compound & symmetry & case & experiment & theory & calculated band gap [eV] \\
\hline
ordered SrAgP$_{0.5}$Sb$_{0.5}$ & P-6m2, No. 187 & at 1.5 GPa & - & HSE12 & 0.56 \\
GdSbO$_{4}$ & P2/c, No. 13 & - & - & HSE12s & 4.86 \\
Ba2CPNIBr & Pm & - & - & DFT (r2SCAN) & 3.09 \\
carbon disulfide (CS$_{2}$) & P4$_{2}$/mnm, No. 136 & - & - & hybrid DFT (HSE06) & 3.75 \\
Pb$_{2}$AlNbO$_{6}$ & Fm-3m, No. 225 & +1.2% uniaxial strain along [110] & - & DFT-PBEsol & 2.43 \\
C$_{13}$H$_{6}$Se$_{12}$ & P-1, No. 2 & on the lattice of C13H6S12 & - & PBEsol+D3(BJ) & 0.00 \\
ZrPt2SSe5 & P3m1 & - & - & MN12-SX & 0.63 \\
PdNiSb$_{4}$ & P4/mmm, No. 123 & - & - & hybrid DFT (HSE06) & 0.00 \\
Ti$_{2}$MnIr$_{2}$PdAl$_{2}$ & P-4m2, No. 115 & +1.6% biaxial strain in the (001) plane & - & DFT (r2SCAN) & 0.00 \\
hexagonal iron germanide & P6/mmm, No. 191 & - & band gap 0 eV (hexagonal kagome (CoSn type), metallic, no gap) & LAK & 0.00 \\
B-type Sc2O3 & C2/m & - & Sc2O3 (Ia-3): optical gap 5.65 eV (polycrystal, Tauc analysis of the UV absorption edge) & hybrid DFT (HSE06) & 5.26 \\
ordered In$_{0.2}$Ga$_{0.8}$P$_{0.6}$Sb$_{0.4}$ & Imm2, No. 44 & +0.8% uniaxial strain along [001] & - & hybrid DFT (HSE06) & 0.75 \\
ZrMoWO8 & Cm & - & - & hybrid DFT (HSE06) & 4.19 \\
Ca2PbCl6 & P-31m & -1.5% biaxial strain in the (0001) plane & - & PBEsol+D3(BJ) & 4.03 \\
YbNiIn$_{2}$ & Cmcm, No. 63 & -1% uniaxial strain along [010] & - & HSE12s & 0.00 \\
silver metasilicate (Ag$_{2}$SiO$_{3}$) & P2$_{1}$2$_{1}$2$_{1}$, No. 19 & +0.8% uniaxial strain along [010] & - & r2SCANh & 1.79 \\
C$_{5}$H$_{3}$I$_{2}$N & Fmm2, No. 42 & at 1 GPa & - & PBEsol0 & 4.56 \\
YNiCuZn & R3m & +2% uniaxial strain along [11-20] & - & DFT (r2SCAN) & 0.00 \\
MoMnF5 & C2/c & - & - & evGW0@r2SCAN & 5.20 \\
HfWSe$_{4}$ & P-3m1, No. 164 & - & - & HISS & 0.00 \\
Cr3Co & Pm-3n & +0.8% uniaxial strain along [001] & - & DFT (r2SCAN) & 0.00 \\
Ta2FeSi2 & P4/mbm & at 6 GPa & - & mBEEF & 0.00 \\
C$_{10}$H$_{6}$B$_{2}$F$_{4}$N$_{4}$ & C2/m, No. 12 & at 2 GPa & - & evGW0@r2SCAN & 6.69 \\
Au2PbGa2 & P63/mmc & - & - & hybrid DFT (HSE06) & 0.00 \\
VO2 & Fm-3m & on the lattice of WO2 & unstrained VO2 (phase not stated): band gap 0.67 eV (semiconducting state, below transition) & LDA+U & 0.00 \\
xenon (Xe) & Fm-3m, No. 225 & - & Xe (solid, Fm-3m): band gap 9.33 eV & r2SCAN+D4 & 6.93 \\
Mg$_{2}$Pb$_{3}$SSe$_{4}$ & R3m, No. 160 & - & - & vdW-DF-C09 & 0.70 \\
Mg$_{2}$PbZnTe$_{4}$ & Cm, No. 8 & on the lattice of Mg2CdZnTe4 & - & DSH & 1.29 \\
Co$_{4}$LiIn$_{3}$ & P4/mmm, No. 123 & - & - & DFT (LDA) & 0.00 \\
HfReSe$_{3}$Te & Pm, No. 6 & - & - & r2SCAN+rVV10 & 0.00 \\
HfZrMoTiO$_{8}$ & P222, No. 16 & +0.8% uniaxial strain along [010] & - & sX-LDA & 2.14 \\
MgCd$_{2}$Sn$_{2}$Se$_{5}$ & R-3m, No. 166 & R-3m order with 40% unlike pairs & - & DFT (r2SCAN) & 0.16 \\